Co(C6H6O2N4S)2(NO3)2 (P-1): calculated and measured properties

### Volume
| source | value | notes |
|---|---|---|
| experiment | 11.17 Å³/atom | 293 K, diffraction |
| r²SCAN+rVV10 | 10.54 Å³/atom | calculated |
| r2SCAN meta-GGA | 11.22 Å³/atom | calculated |